tetragonal CaMgF4 (I41/a) was studied in DFT-PBEsol, where its volume equals 12.3 Å3/atom.

Within rVV10, CdI2-type VI2 (P-3m1) (uniaxial strain ∥ [1-100]: +1.5%) is found to have a volume of 32.5 Å3/atom.

tetragonal Fr2SnCl4 (I4/mmm) was studied in DFT (r2SCAN), where its volume equals 39.1 Å3/atom.

Within rigid-ion Morse (force field), Mg3Zn2O5 (R-3m) (at 4 GPa) is found to have a volume of 9.1 Å3/atom.

Within LAK, tetragonal Rb5NaSOTe (P4mm) is found to have a volume of 42.5 Å3/atom.

Within DFT-PBEsol, trigonal Mg5ZnTe6 (P-31m) (uniaxial strain ∥ [0001]: +2%) is found to have a volume of 25.5 Å3/atom.

Within DFT (r2SCAN), monoclinic TaNbMo2 (C2/m) is found to have a volume of 16.7 Å3/atom.

Within PET-MAD-S 1.6+D3(BJ) (machine-learned potential), trigonal Ba2SH2 (P-3m1) (external pressure of 8 GPa) is found to have a volume of 21.6 Å3/atom.

Within rev-vdW-DF2, rhombohedral MgTe (R-3m) is found to have a volume of 33.0 Å3/atom. In the lab, MgTe (P63mc) shows a volume of 32.42 Å³/atom (diffraction).

tetragonal MoMn2Pt (P4/mmm) was studied in optB88-vdW (remark: doubtful), where its volume equals 13.3 Å3/atom.

Within PET-MAD-S 1.6+D3(BJ) (machine-learned potential), tetragonal LaLuV2O8 (I-4m2) is found to have a volume of 13.8 Å3/atom.

Within DFT-PBEsol, monoclinic Cu2CdSnSe3Te (Cm) is found to have a volume of 25.3 Å3/atom.

tetragonal Cr3WSb8 (P422) was studied in MACE-MPA-0 (machine-learned potential), where its volume equals 21.0 Å3/atom.

tetragonal TiZnBi (I4/mmm) was studied in PET-OMat-S (machine-learned potential), where its volume equals 21.1 Å3/atom.

trigonal TiWC (P31m) was studied in DFT-PBEsol, where its volume equals 12.3 Å3/atom.

Within r2SCAN+rVV10, rhombohedral HfTiBS (R3m) is found to have a volume of 14.5 Å3/atom.

cubic CaAgAuIn (F-43m) was studied in DFT (r2SCAN), where its volume equals 21.3 Å3/atom.

tetragonal Y2Zr4Pt5Rh (I4/mmm) was studied in PET-MAD-S 1.6 (machine-learned potential), where its volume equals 19.6 Å3/atom.

tetragonal Cs2PbCl2At2 (I4/mmm) (external pressure of 6 GPa) was studied in BEEF-vdW, where its volume equals 37.6 Å3/atom.

tetragonal LaAgTe (P4/nmm) was studied in DFT-PBEsol, where its volume equals 28.2 Å3/atom.

Within HISS, tetragonal Rb2ZnCl2Br2 (I4/mmm) is found to have a volume of 30.4 Å3/atom.

Within PET-MAD-S 1.6 (machine-learned potential), tetragonal Al5P2As3 (I-4m2) ((110) in-plane biaxial strain of -1%) is found to have a volume of 21.7 Å3/atom.

tetragonal ZrAu (P4/nmm) was studied in hybrid DFT (HSE06), where its volume equals 19.8 Å3/atom.

rhombohedral CsAuF6 (R-3m) ((0001) in-plane biaxial strain of +0.5%) was studied in hybrid DFT (HSE06), where its volume equals 19.9 Å3/atom.

trigonal Mg2Al2S2Se3 (P-3m1) was studied in DFT (LDA), where its volume equals 21.5 Å3/atom.

TaW5Ti2 (I4/mmm) was studied in r2SCAN+SOC, where its volume equals 16.1 Å3/atom.

orthorhombic WRh2 (Cmcm) was studied in hybrid DFT (HSE06), where its volume equals 14.1 Å3/atom.

ilmenite-type NiTiO3 (uniaxial strain ∥ [0001]: -1%) was studied in DFT (r2SCAN) (remark: not the ground state), where its volume equals 10.0 Å3/atom. Experiment gives unstrained NiTiO3 (R-3) a volume of 10.11 Å³/atom (diffraction).

Within DFT (r2SCAN), Pt (P63/mmc) is found to have a volume of 15.4 Å3/atom. As measured, Pt (Fm-3m) has a volume of 15.08 Å³/atom (diffraction).

tetragonal InGaAl2N4 (P-42m) was studied in vdW-DF, where its volume equals 12.6 Å3/atom.

tetragonal MgTaCo2 (P4/mmm) was studied in r2SCAN+rVV10, where its volume equals 14.2 Å3/atom.

tetragonal K2MnCl4Br2 (I4/mmm) was studied in PBEsol+U, where its volume equals 26.4 Å3/atom.